Calculated properties

| Crystal | Symmetry | System | Theory | Result | experiment |
|---|---|---|---|---|---|
| YNiAl | P-62m | - | r2SCAN+DMFT at 600 K with a fixed double counting, paramagnetic | paramagnet's gap by DMFT 0.0 eV; mass enhancement by DMFT 1.10; electronic heat capacity coefficient γ by DMFT, per formula unit 5.9 mJ/(mol K²); largest instantaneous local moment along one axis by DMFT 0.97 μB; paramagnet's largest lasting local moment along one axis by DMFT 0.00 μB | - |
| BaMgF4 | Cmc21 | - | AFQMC on cohesion (against r2SCAN) | correction by AFQMC to the cohesive energy -0.06 eV per atom | - |
| BaSbO3 | Fm-3m | - | GW (G0W0@r2SCAN) | calculated band gap 1.71 eV | smallest direct gap 2.54 eV (breathing-distorted cubic perovskite, powder, 300 K, diffuse reflectance spectroscopy) |
| V2S3 | P21/m | - | r2SCAN | shear modulus 49 GPa; Young's modulus 121 GPa | - |
| AgMg2GaS4 | I-42m | - | G0W0@r2SCAN (with r2SCAN's spin-orbit coupling added) | calculated least direct gap by G0W0 with spin-orbit coupling 3.80 eV; calculated excess of the least direct gap over the band gap by G0W0 with spin-orbit coupling 0.10 eV | - |
| Sr2CaF6 | I4/mmm | - | AFQMC on cohesion (with the RPA's size correction) | cohesive energy by AFQMC 5.353 eV per atom; share of the cohesive energy that comes from correlation 23 % | - |
| KPN2 | I-42d | - | r2SCAN | shear modulus 66 GPa; Young's modulus 174 GPa | - |
| Ti4Ni4Si7 (100) | I4/mmm | non-spin-polarized | r2SCAN | work function 4.87 eV | - |
| Sr3P2 | I-42d | non-spin-polarized | r2SCAN | density 3.54 g/cm³; cohesive energy 3.69 eV/atom | Sr3P2 (phase not stated): density 2.68 g/cm³ |
| PdCr2O6 | P42/mnm | - | r2SCAN+U | largest atomic moment 1.85 μB; magnetisation 0.53 T; size of the spin polarisation at Fermi level 100 %; lead of parallel spins over the best other order 4 meV per magnetic atom | - |
| Ca3PN | Pm-3m | - | r2SCAN+rVV10 | energy of formation -1.25 eV/atom | - |
| Cu2FeO2(BO3) | P21/c | - | r2SCAN+U | shear modulus 63 GPa; Young's modulus 165 GPa | - |